AuSe in C2/m was studied in r2SCAN, where its volume equals 24.9 Å³ per atom. When AuSe (C2/m) is measured, the volume is 23.02 Å³/atom (diffraction).
titanium tin carbide MAX phase was studied in AM05, where its volume equals 14.5 Å³ per atom.
Within r2SCANh, scheelite-type potassium periodate is found to have a volume of 17.0 Å³ per atom. Experiment gives KIO4 (I41/a) a volume of 17.49 Å³/atom (diffraction).
Hf3Ge2 in P4/mbm was studied in PBE, where its volume equals 19.0 Å³ per atom.
Within BLYP, potassium in Im-3m is found to have a volume of 75.6 Å³ per atom. In the lab, it shows a volume of 71.77 Å³/atom (66 K, diffraction).
Within SCAN, sodium sulfite in P-3 is found to have a volume of 12.7 Å³ per atom. When it is measured, the volume is 13.10 Å³/atom (diffraction).
Within PET-OMat (a learned potential that was trained on PBE), at its own relaxed structure and not DFT's, orthorhombic barium hydride is found to have a volume of 18.8 Å³ per atom. Measurements on BaH2 (Pnma) find a volume of 18.54 Å³/atom (diffraction).
Within r2SCAN, at 300 K with vibrations, BaV2O6·H2O in P212121 is found to have a volume of 13.8 Å³ per atom.
Within LDA, Ta2Tl4S11 in P-1 is found to have a volume of 23.4 Å³ per atom. In experiments on Ta2Tl4S11 (P-1), the volume is 25.74 Å³/atom (diffraction).
Bi2Ge3O9 in P63/m was studied in AM05, where its volume equals 15.3 Å³ per atom. Experimentally, Bi2Ge3O9 (P63/m) has a volume of 14.86 Å³/atom (diffraction).
Within PBE, NbS2Cl2 in C2/m (remark: it relaxed far from the starting structure) is found to have a volume of 26.5 Å³ per atom. Experimentally, it has a volume of 21.90 Å³/atom (diffraction).
C14 HfMn2 in P63/mmc was studied in HSE06+D3, where its volume equals 17.1 Å³ per atom. As measured, HfMn2 (P63/mmc) has a volume of 14.79 Å³/atom (diffraction).
Within LDA, Al2NiY in Cmcm is found to have a volume of 16.9 Å³ per atom.
Within MACE-MPA-0 (a learned potential that was trained on PBE), at its own relaxed structure and not DFT's, D022 Pd3Ta is found to have a volume of 15.5 Å³ per atom. In experiments on Pd3Ta (I4/mmm), the volume is 15.01 Å³/atom (diffraction).
trigonal lithium hexafluorozirconate was studied in LAK, where its volume equals 10.9 Å³ per atom. In experiments on it, the volume is 11.09 Å³/atom (diffraction).
Hg3Tl2Se4 in C2/c was studied in PBE+D3, where its volume equals 27.8 Å³ per atom. When it is measured, the volume is 27.26 Å³/atom (293 K, diffraction).
Within PET-OMATPES (a learned potential that was trained on r2SCAN), at its own relaxed structure and not DFT's, Pt2B in P63/mmc is found to have a volume of 12.8 Å³ per atom.
Within BLYP, coulsonite (V2FeO4) is found to have a volume of 11.0 Å³ per atom. When it is measured, the volume is 10.79 Å³/atom (diffraction).
In6S7 in P21/m was studied in r2SCAN+D4, where its volume equals 23.1 Å³ per atom. When it is measured, the volume is 22.86 Å³/atom (diffraction).
Mn3B4 in Immm was studied in LDA, where its volume equals 7.5 Å³ per atom. Measurements on it find a volume of 8.24 Å³/atom (diffraction).
Within vdW-DF3-opt2, γ-TiAl in P4/mmm is found to have a volume of 15.9 Å³ per atom.
Within vdW-DF2, rock-salt ytterbium monoselenide in Fm-3m is found to have a volume of 27.6 Å³ per atom. In experiments on it, the volume is 26.09 Å³/atom (diffraction).
Nd10OSe14 in I41/acd was studied in r2SCANh, where its volume equals 25.6 Å³ per atom. As measured, it has a volume of 25.10 Å³/atom (293 K, diffraction).
Heusler GaTiNi2 was studied in revPBE, where its volume equals 13.0 Å³ per atom. When it is measured, the volume is 12.71 Å³/atom (diffraction).
Within optB88-vdW, B2 ScCu in Pm-3m is found to have a volume of 17.0 Å³ per atom. In the lab, ScCu (Pm-3m) shows a volume of 17.26 Å³/atom (diffraction).
In3Gd in Pm-3m was studied in PBE, where its volume equals 25.6 Å³ per atom.
orthorhombic europium(III) fluoride was studied in vdW-DF3-opt2, where its volume equals 12.8 Å³ per atom. Measurements on EuF3 (Pnma) find a volume of 12.74 Å³/atom (diffraction).
Cd2SrSb2 in P-3m1 was studied in revPBE, where its volume equals 32.4 Å³ per atom. Experimentally, it has a volume of 30.04 Å³/atom (diffraction).
Within B3LYP, Sn2ZnK2Se6 in P4/ncc is found to have a volume of 34.3 Å³ per atom. As measured, Sn2ZnK2Se6 (P4/ncc) has a volume of 29.55 Å³/atom (293 K, diffraction).
Within vdW-DF3-opt2, A15 AuZr3 in Pm-3n is found to have a volume of 20.5 Å³ per atom. Experimentally, AuZr3 (Pm-3n) has a volume of 20.64 Å³/atom (diffraction).
Within optB88-vdW, K3SbS4 in Cmc21 is found to have a volume of 28.6 Å³ per atom. Experimentally, it has a volume of 29.12 Å³/atom (diffraction).
AlB2-type manganese diboride was studied in vdW-DF-cx, where its volume equals 7.5 Å³ per atom. Experiment gives it a volume of 7.92 Å³/atom (diffraction).